Computed values

At the hybrid DFT (HSE06) level, Mg2AgGaTe4 [I-42m, #121] (+3% uniaxial strain along [001]) shows a lattice constant a of 6.367 Å, a lattice constant c of 12.85 Å, a density of 4.695 g/cm³, a mean distance to the nearest neighbour of 2.706 Å, a shortest distance from Mg to its first shell of neighbours of 2.800 Å and a longest distance from Mg to its first shell of neighbours of 2.800 Å.

Measurements on unstrained HfO2 (phase not stated) find a density of 10.1 g/cm³. According to DFT (r2SCAN), cotunnite HfO2 [Pnma] (-3% uniaxial strain along [010]) has a lattice constant a of 5.583 Å, a lattice constant b of 3.217 Å, a lattice constant c of 6.518 Å, a density of 11.94 g/cm³, a mean distance to the nearest neighbour of 2.139 Å and a shortest distance from Hf to its first shell of neighbours of 2.104 Å.

According to hybrid DFT (HSE06), TiSnO4 [Cmmm, #65] has a lattice constant a of 6.599 Å, a lattice constant b of 6.627 Å, a lattice constant c of 3.061 Å, a density of 5.719 g/cm³, a mean distance to the nearest neighbour of 1.975 Å and a mean distance from Ti to its 6 nearest neighbours of 1.965 Å.

According to DFT (r2SCAN), HfTeH2 [R3m] has a lattice constant a of 3.582 Å, a lattice constant c of 14.94 Å, a density of 9.249 g/cm³, a mean distance to the nearest neighbour of 2.245 Å and a mean distance from Hf to its 6 nearest neighbours of 2.133 Å.

Measurements on BaAl2Si2O8 (P-3) find a = 5.25, c = 7.84 Å (X-ray diffraction). Measurements on BaAl2Si2O8 (celsian, C2/c) find a density of 3.37 g/cm³ (from specific gravity). According to hybrid DFT (HSE06), BaAl2Si2O8 [P-3] has a lattice constant a of 5.292 Å, a lattice constant c of 7.867 Å, a density of 3.268 g/cm³ and a mean distance to the nearest neighbour of 1.720 Å.

According to DFT (r2SCAN), Co7Cu [Fm-3m, #225] has a lattice constant a of 7.038 Å, a density of 9.071 g/cm³ and a mean distance to the nearest neighbour of 2.488 Å.

Experimentally, unstrained CsCuC2 (P42/mmc) has a = 4.941 Å (X-ray powder diffraction). According to DFT (r2SCAN), CsCuC2 [P42/mmc] (-0.75% uniaxial strain along [110]) has a lattice constant a of 4.906 Å, a lattice constant c of 9.302 Å, a density of 3.271 g/cm³, a mean distance to the nearest neighbour of 1.939 Å, a shortest distance from Cs to its first shell of neighbours of 3.431 Å and a longest distance from Cs to its first shell of neighbours of 3.443 Å.

At the DFT (r2SCAN) level, LaCo2BGe [I4mm, #107] shows a lattice constant a of 3.725 Å, a lattice constant c of 11.00 Å, a density of 7.400 g/cm³ and a mean distance to the nearest neighbour of 2.272 Å.

When unstrained MnAlGe (Cu2Sb type, P4/nmm) is measured, a = 3.914, c = 5.933 Å. When unstrained MnAlGe (tetragonal, P4/nmm) is measured, the density is 5.65 g/cm³. According to DFT (r2SCAN), Cu2Sb-type MnAlGe [P4/nmm] (-1% biaxial strain in the (110) plane) has a lattice constant a of 3.848 Å, a lattice constant c of 5.918 Å, a density of 5.859 g/cm³, a mean distance to the nearest neighbour of 2.501 Å, a shortest distance from Al to its first shell of neighbours of 2.479 Å and a longest distance from Al to its first shell of neighbours of 2.742 Å.

Measurements on unstrained CaSb2O6 (PbSb2O6 type, P-31m) find a = 5.23, c = 5.02 Å. According to DFT (PBEsol), PbSb2O6-type CaSb2O6 [P-31m] (-4.5% biaxial strain in the (0001) plane) has a lattice constant a of 5.040 Å, a lattice constant c of 5.264 Å, a density of 5.444 g/cm³, a mean distance to the nearest neighbour of 2.020 Å, a shortest distance from Sb to its first shell of neighbours of 1.979 Å and a longest distance from Sb to its first shell of neighbours of 1.979 Å.

At the DFT (r2SCAN) level, NaLaSe2 [P-3m1, #164] shows a lattice constant a of 4.293 Å, a lattice constant c of 7.337 Å, a density of 4.535 g/cm³ and a mean distance to the nearest neighbour of 3.053 Å.

At the DFT (r2SCAN) level, Ti4In2CO [P-3m1, #164] shows a lattice constant a of 3.102 Å, a lattice constant c of 14.07 Å, a density of 6.363 g/cm³ and a mean distance to the nearest neighbour of 2.329 Å.

At the DFT (r2SCAN) level, HfTiMoCu [Imm2, #44] shows a lattice constant a of 4.505 Å, a lattice constant b of 4.507 Å, a lattice constant c of 6.370 Å, a density of 9.909 g/cm³, a mean distance to the nearest neighbour of 2.758 Å and a mean distance from Mo to its 8 nearest neighbours of 2.759 Å.

In the lab, LiMoO2 (R-3m) shows a = 2.866, c = 15.474 Å (neutron powder diffraction). At the DFT (r2SCAN) level, layered LiMoO2 [R-3m] shows a lattice constant a of 2.768 Å, a lattice constant c of 16.07 Å, a density of 6.301 g/cm³, a mean distance to the nearest neighbour of 2.069 Å, a shortest distance from Li to its first shell of neighbours of 2.052 Å and a longest distance from Li to its first shell of neighbours of 2.052 Å.

According to DFT (r2SCAN), MgHg4Se4Te [I-4m2, #119] has a lattice constant a of 4.423 Å, a lattice constant c of 30.67 Å, a density of 7.032 g/cm³, a mean distance to the nearest neighbour of 2.670 Å, a shortest distance from Se to its first shell of neighbours of 2.590 Å and a longest distance from Se to its first shell of neighbours of 2.690 Å.

At the DFT (r2SCAN) level, Co4PtNi [P6/mmm, #191] (at 9 GPa) shows a lattice constant a of 3.990 Å, a lattice constant c of 4.928 Å, a density of 11.96 g/cm³, a mean distance to the nearest neighbour of 2.357 Å, a shortest distance from Co to its first shell of neighbours of 2.304 Å and a longest distance from Co to its first shell of neighbours of 2.637 Å.

According to DFT (r2SCAN), HfPt2O6 [P-31m, #162] has a lattice constant a of 5.187 Å, a lattice constant c of 4.394 Å, a density of 10.78 g/cm³ and a mean distance to the nearest neighbour of 2.019 Å.

At the DFT (r2SCAN) level, MgRh2 [Fd-3m] shows a lattice constant a of 7.238 Å, a density of 8.060 g/cm³ and a mean distance to the nearest neighbour of 2.706 Å.

According to DFT (r2SCAN), MgCd4S2Se3 [R3m, #160] (-3% uniaxial strain along [0001]) has a lattice constant a of 4.271 Å, a lattice constant c of 50.45 Å, a density of 4.843 g/cm³, a mean distance to the nearest neighbour of 2.562 Å, a shortest distance from Mg to its first shell of neighbours of 2.532 Å and a longest distance from Mg to its first shell of neighbours of 2.548 Å.

As measured, Li2MnSnSe4 (orthorhombic) has a density of 4.126 g/cm³ (X-ray density). According to hybrid DFT (HSE06), Li2MnSnSe4 [I-4, #82] has a lattice constant a of 5.969 Å, a lattice constant c of 11.55 Å, a density of 4.061 g/cm³, a mean distance to the nearest neighbour of 2.548 Å, a shortest distance from Mn to its first shell of neighbours of 2.558 Å and a longest distance from Mn to its first shell of neighbours of 2.558 Å.

At the DFT (r2SCAN) level, RuCo2Ag [P3m1, #156] (at 9 GPa) shows a lattice constant a of 2.619 Å, a lattice constant c of 8.534 Å, a density of 10.71 g/cm³, a mean distance to the nearest neighbour of 2.473 Å, a shortest distance from Ru to its first shell of neighbours of 2.511 Å and a longest distance from Ru to its first shell of neighbours of 2.866 Å.

At the r²SCAN+D3(BJ) level, BiSb3S4Te2 [Cm, #8] (+1% uniaxial strain along [010]) shows a lattice constant a of 19.23 Å, a lattice constant b of 4.091 Å, a lattice constant c of 7.072 Å, a density of 5.763 g/cm³, a mean distance to the nearest neighbour of 2.759 Å and a shortest distance from Bi to its first shell of neighbours of 2.816 Å.

At the DFT (r2SCAN) level, GeSiC [Imm2] (+1.5% uniaxial strain along [100]) shows a lattice constant a of 3.443 Å, a lattice constant b of 3.426 Å, a lattice constant c of 14.62 Å, a density of 4.343 g/cm³, a mean distance to the nearest neighbour of 2.060 Å and a shortest distance from C to its first shell of neighbours of 1.995 Å.

At the DFT (r2SCAN) level, Sc3Se2S [Immm] shows a lattice constant a of 3.803 Å, a lattice constant b of 5.340 Å, a lattice constant c of 11.54 Å, a density of 4.606 g/cm³, a mean distance to the nearest neighbour of 2.609 Å and a shortest distance from Se to its first shell of neighbours of 2.687 Å.

According to DFT (r2SCAN), PdZnAs [F-43m, #216] has a lattice constant a of 5.933 Å, a density of 7.846 g/cm³, a mean distance to the nearest neighbour of 2.569 Å and a mean distance from Pd to its 8 nearest neighbours of 2.569 Å.

According to DFT (r2SCAN), RuNiCuAl3 [Amm2, #38] has a lattice constant a of 3.940 Å, a lattice constant b of 3.969 Å, a lattice constant c of 9.999 Å, a density of 6.462 g/cm³ and a mean distance to the nearest neighbour of 2.455 Å.

According to DFT (r2SCAN), IrIn6 [P4/mmm, #123] has a lattice constant a of 4.590 Å, a lattice constant c of 7.991 Å, a density of 8.691 g/cm³, a mean distance to the nearest neighbour of 2.902 Å, a shortest distance from Ir to its first shell of neighbours of 2.765 Å and a longest distance from Ir to its first shell of neighbours of 2.765 Å.

At the DFT (r2SCAN) level, Y2PtAg [Fm-3m, #225] shows a lattice constant a of 7.084 Å, a density of 8.984 g/cm³ and a mean distance to the nearest neighbour of 3.067 Å.

At the DFT (r2SCAN) level, TaNb2W3 [P4/mmm, #123] shows a lattice constant a of 3.229 Å, a lattice constant c of 9.670 Å, a density of 15.12 g/cm³ and a mean distance to the nearest neighbour of 2.793 Å.

At the DFT (r2SCAN) level, B2NP [I-42d, #122] shows a lattice constant a of 4.115 Å, a lattice constant c of 8.123 Å, a density of 3.216 g/cm³, a mean distance to the nearest neighbour of 1.715 Å, a shortest distance from N to its first shell of neighbours of 1.644 Å and a longest distance from N to its first shell of neighbours of 1.644 Å.

According to DFT (r2SCAN), ScHfP2 [I41/amd, #141] has a lattice constant a of 5.251 Å, a lattice constant c of 10.55 Å, a density of 6.516 g/cm³ and a mean distance to the nearest neighbour of 2.626 Å.

As measured, ZnSe (F-43m) at ambient pressure has a density of 5.27 g/cm³ (300 K). As measured, ZnSe (cubic, F-43m) at ambient pressure has a = 5.671 Å. At the DFT (r2SCAN) level, zinc-blende ZnSe [F-43m] (at 0.5 GPa) shows a lattice constant a of 5.651 Å, a density of 5.312 g/cm³, a mean distance to the nearest neighbour of 2.447 Å, a shortest distance from Se to its first shell of neighbours of 2.447 Å, a longest distance from Se to its first shell of neighbours of 2.447 Å and a change in volume of -0.744 %.